According to DFT-HSE06, P$_{2}$Sr$_{2}$Zn (space group I4/mmm, No. 139) has a theoretical bandgap energy of 1.1 eV.
At the DFT-r2SCAN level, Co$_{7}$Ti (space group Fm-3m, No. 225) shows a highest magnetic moment on any atom of 2.05 μ_B, a μ_0M_s of 1.36 T, an absolute value of the spin polarization at E$_{F}$ of 71 % and a lowest energy among non-FM spin configurations, referenced to FM of 123 meV per magnetic atom.
According to DFT-r2SCAN, Li3Cu13 (space group Amm2) has a net magnetic moment μ of 0.0 μ_B/atom.
According to AFQMC on the volume (with the RPA's size correction), scheelite-type CaMoO4 (space group I41/a) has an auxiliary-field QMC bulk modulus B of 79.1 GPa, an AFQMC atomic volume of 12.94 Å³/atom and an auxiliary-field quantum Monte Carlo correction to the volume of -0.1 %. Measurements on CaMoO4 (I41/a) find a bulk modulus of 80.5 GPa (single crystal, 298 K, Reuss value from single-crystal elastic constants) and a volume of 12.99 Å³/atom (298 K, diffraction).
At the DFT-HSE06 level, F$_{3}$RbSr (space group R3c, No. 161) shows a theoretical direct band gap of 8.32 eV and a theoretical band-gap energy (incl. SOC) of 8.26 eV.
At the DFT-HSE06 level, Ag$_{2}$O$_{12}$SrV$_{4}$ (space group P4/nbm, No. 125) shows a V/N of 15 Å³/atom.
At the DFT-HSE06 level, BaSc2(SeO3)4 (space group P-1) shows a theoretical bandgap energy of 5.6 eV.
According to r2SCAN+rVV10, Al$_{4}$C$_{4}$Si (space group Pnma, No. 62) has an incompressibility of 182 GPa. When Al4C4Si (P63mc) is measured, the bulk modulus is 182 GPa (powder, 295 K, energy-dispersive synchrotron X-ray diffraction to 6 GPa).
At the DFT-r2SCAN level, Ruddlesden-Popper Ba$_{2}$O$_{4}$Sn (space group I4/mmm, No. 139) shows a theoretical bandgap energy of 3.5 eV.
At the DFT-r2SCAN level, half-Heusler RhSbTi shows a mass density of 7.96 g cm⁻³, an E$_{compound}$ − E$_{competing}$ phases of -271 meV/atom and an atomization energy per atom of 5.16 eV per atom.
According to DFT-r2SCAN, the (10-11) surface plane of KNaO$_{4}$S (space group P3m1, No. 156) has a specific surface energy of 0.4 J m-2.
At the DFT-r2SCAN level, S$_{5}$TeTi$_{3}$ (space group P3m1, No. 156) shows a shear modulus μ of 20 GPa and a Young's modulus E of 49 GPa.